Calculated properties

erbium(III) phosphate (ErPO4) in No. 141 was studied in r²SCAN, where its highest Γ phonon frequency (with NAC) equals 1188 1/cm.
Within PBE0, hambergite (Be2BO4H) is found to have a formation energy from the elements of -2.5 eV/atom.
In experiments on CoBr2 (P-3m1), the bulk modulus is 24.9 GPa. cobaltous bromide (CoBr2) in No. 164 was studied in r²SCAN+D4, where its bulk modulus K equals 23 GPa.
In the lab, InTaO4 (P2/c) shows a = 4.832 Å (powder XRD, on the paper's own axes). wolframite InTaO4 in P2/c was studied in HSEsol, where its a-axis lattice constant equals 4.807 angstrom, its unit cell dimension b equals 5.749 angstrom, its c-axis length equals 5.126 angstrom and its β equals 91.27 deg.
Measurements on BaMoO4 (I41/a) find a = 5.58, c = 12.82 Å (tetragonal). scheelite-type BaMoO4 in I41/a was studied in BLYP, where its a-axis lattice constant equals 5.729 angstrom and its c-axis length equals 13.123 angstrom.
Experiment gives Th3N4 (R-3m) a formation enthalpy of -1300 kJ/mol (298 K). trithorium tetranitride (Th3N4) in No. 166 was studied in GGA-PBEsol, where its formation energy from the elements equals -1.7 eV/atom.
In experiments on LiCl (Fm-3m), the shear modulus is 19.26 GPa (rock salt, 295 K, Hill average of measured single-crystal constants, ultrasonic pulse), the Young's modulus is 47.97 GPa (NaCl structure, polycrystal, 298 K, Voigt-Reuss-Hill average of single-crystal constants, from single-crystal elastic constants), the Poisson's ratio is 0.248 (NaCl structure, polycrystal, 298 K, Voigt-Reuss-Hill average of single-crystal constants, from single-crystal elastic constants), the C11 is 48.99 GPa (NaCl type, single crystal, 299 K, adiabatic) and the C12 is 23.8 GPa. Within DFT-LDA, rock-salt LiCl in Fm-3m is found to have a G (polycrystalline average) of 27.6 GPa, an orientation-averaged Young's modulus of 67.5 GPa, a polycrystalline Poisson's ratio ν of 0.225, an elastic modulus C11 of 76.4 GPa, an elastic modulus C12 of 23.2 GPa and an elastic modulus C13 of 23.2 GPa.
In the lab, GaVMn2 (Fm-3m) shows a volume of 14.15 Å³/atom (diffraction). Heusler GaVMn2 in No. 225 was studied in r²SCAN+D4, where its atomic volume equals 14 Å³/atom.
In the lab, BPO4 (I-4) shows a = 4.334 Å (high-cristobalite type). Within r²SCANh, cristobalite-type boron orthophosphate is found to have an a-axis lattice constant of 4.342 angstrom and a c-axis length of 6.644 angstrom.
Within PBE0, BST 50/50 (BaSrTi2O6) in No. 225 is found to have an atomic volume of 12 Å³/atom.
As measured, ErPt2 (Fd-3m) has a volume of 18.11 Å³/atom (diffraction). Within DFT-LDA, ErPt2 in Fd-3m is found to have an atomic volume of 18 Å³/atom.
cubic Laves phase Al2Lu was studied in r²SCAN+D4, where its formation energy from the elements equals -0.5 eV/atom.